We ran HSE06@PBE on GeF2 (P212121) and found that its calculated direct band gap is 5.583 eV.
We ran PBE+D3(BJ) on 4H-gallium selenide (-1.2% biaxial strain in the (0001) plane) (remark: without LO-TO splitting) and found that its highest Γ-point phonon frequency is 308 cm-1. When unstrained GaSe (ε, P-6m2) is measured, the highest zone-centre phonon is 308 cm⁻¹ (298 K, A1' mode, Raman).
We ran vdW-DF-cx on LaIrSi3 (I4mm) (-2.25% biaxial strain in the (110) plane, other dimensions held) and found that its DOS near EF (about ±0.2 eV) is 0.323 states/eV per atom, its strain-induced change in total energy is 18.37 meV atom⁻¹ and its mean in-plane stress σ∥ (positive = tensile) is -7.726 GPa.
We ran PET-MAD-S 1.6 (machine-learned potential) on Y2Sc3N5 (C2/m) (-0.75% biaxial strain in the (001) plane) and found that its strain-induced change in total energy is 1.776 meV atom⁻¹ and its mean in-plane stress σ∥ (positive = tensile) is -3.049 GPa.
When BaSrW2O8 (I-4) is calculated with DFT (PBE), the reciprocal of the direction-averaged inverse hole effective mass is 2.650 m_0.
We ran DFT (PBEsol) on Ba₂LaSbO₆ (C2/m, No. 12) and found that its a is 10.52 Å, its b is 6.072 Å, its c is 6.136 Å, its ρ is 6.548 g/cm^3, its mean NN distance is 2.189 Å and its angle β between the conventional lattice vectors a and c is 125.2 deg.
We ran r2SCAN meta-GGA on silica (I4₁/amd, No. 141) and found that its volume is 9 Å³/atom. Experiment gives SiO2 (P3221) a volume of 12.54 Å³/atom (diffraction).
When tungsten trisulfide (P6/mmm, No. 191) is calculated with GFN1-xTB (tight binding), the volume is 28 Å³/atom.
When La2TiO5 (Pnma) (+1% biaxial strain in the (010) plane) is calculated with DFT (PBEsol), the calculated direct band gap is 3.574 eV.
When MnFePtNi₉ (P3m1, No. 156) is calculated with DFT (PBEsol), the magnetic moment is 1.0 μ_B/atom.
When RuCu2Al6 (I4/mmm) is calculated with PET-OMAD-S (machine-learned potential), the Voigt–Reuss–Hill shear modulus is 41.01 GPa, the VRH Young's modulus is 109.2 GPa, the C11 is 158.0 GPa, the C12 is 78.58 GPa, the C13 is 85.47 GPa and the C33 is 152.9 GPa.
When CdI2-type palladium ditelluride (at 3 GPa) is calculated with PW91, the DOS near EF (about ±0.2 eV) is 0.512 states/eV per atom.
When TiCuNiAl (P4mm, No. 99) is calculated with PET-OMat-S (machine-learned potential) (remark: without LO-TO splitting), the highest Γ-point phonon frequency is 292 cm-1.
We ran HSE06 hybrid DFT on gadolinium oxytelluride (I4/mmm, No. 139) and found that its largest on-site spin moment is 6.849 Bohr magnetons.
When Cu2CdSiO4 (P-3m1) is calculated with PBE+D3(BJ), the volume is 12 Å³/atom.
We ran r2SCAN meta-GGA on CoNi3Ge4 (R3) (on the lattice of CoNi3Si4) and found that its density of states at the Fermi level is 0.324 states/eV per atom.
We ran r2SCAN meta-GGA on CoPtNi₂Si₄ (Pm, No. 6) (+2% uniaxial strain along [001]) and found that its first-shell Ni bond distance (max.) is 2.814 Å and its average strain perpendicular to the loading direction is -0.605 %.
We ran RPBE on Mg₄GeSiO₈ (P3m1, No. 156) and found that its calculated energy gap is 4.2 eV.
We ran DFT (PBE) on ordered Hf₀.₅Ti₀.₅Se₂ (I4₁/amd, No. 141) and found that its volume is 26 Å³/atom.
We ran RPBE on Sc2PBr (P4/mmm) (at 8 GPa) and found that its DOS near EF (about ±0.2 eV) is 1.152 states/eV per atom and its Fermi velocity averaged over the Fermi surface is 2.714 10⁵ m/s.
We ran DFT (PBEsol) on ordered Sc₀.₆Al₀.₄N (Immm, No. 71) (+4.5% shear strain between [100] and [001]) and found that its reciprocal of the direction-averaged inverse hole effective mass is 0.410 m_0, its strain-induced change in total energy is 7.404 meV atom⁻¹ and its shear stress is 5.279 GPa.
When a 2D sheet of CdSn₃O₄ is calculated with WC (remark: doubtful), the ionization potential (IP) is 4.9 eV.
We ran DFT (PBEsol) on Fe₂Co₆NiSi₃ (I4/mmm, No. 139) (-1% uniaxial strain along [100]) and found that its magnetic moment is 1.0 μ_B/atom.
We ran MACE-MPA-0+D3(BJ) (machine-learned potential) on aluminium chloride (C2/m, No. 12) (at 4 GPa) and found that its volume is 20 Å³/atom. Experiment gives AlCl3 (C2/m) at ambient pressure a volume of 22.09 Å³/atom (diffraction).